Simulation summary

Within AM05, ZrTa2Fe3 intermetallic (P4/mmm) is found to have a net magnetic moment μ of 0.30 Bohr magnetons per atom. FeCo4Ni2 intermetallic (R3m) was studied in PBEsol+DMFT, where its largest lasting magnetic moment of any d shell in the paramagnetic regime equals 1.274 Bohr magnetons, its largest instantaneous d-shell moment m_inst equals 2.177 Bohr magnetons and its QP mass enhancement equals 2.204. Experimentally, TlF (Pma2) has a volume of 20.52 Å³/atom (diffraction). Within PET-MAD-S 1.6 (machine-learned potential), the thallium fluoride TlF (Fm-3m) is found to have a volume per atom of 21.5 Å³ per atom. Mo2W2Se3Te5 (P3m1) ((0001) in-plane biaxial strain of -1.5%) was studied in rSCAN, where its theoretical minimum vertical band gap equals 0.929 eV. Experiment gives Ga2Te5 (I4/m) a smallest direct gap of 1.36 eV (film, optical absorption corrected for scattering). the gallium telluride Ga2Te5 (I4/m) (+3% axial strain along [100] at fixed cross-section) was studied in GW (G₀W₀@HSE06), where its theoretical electronic band gap equals 1.90 eV. MgLiBN2 (I-4m2) was studied in DFT-PBEsol, where its harmonic average of the effective mass of holes over crystal directions equals 1.162 mₑ, its G_Hill equals 23.78 GPa, its modulus of elasticity (Hill average) equals 65.14 GPa, its elastic tensor component C11 equals 115.1 GPa and its elastic tensor component C12 equals 53.56 GPa. Within DFT-PBEsol, the barium vanadium oxide BaVO3 (Pm-3m) is found to have a volume per atom of 12.0 Å³ per atom. Cr3Ni intermetallic (Pm-3n) ((001) in-plane biaxial strain of +1%) was studied in DFT-PBEsol, where its volume per atom equals 11.1 Å³ per atom.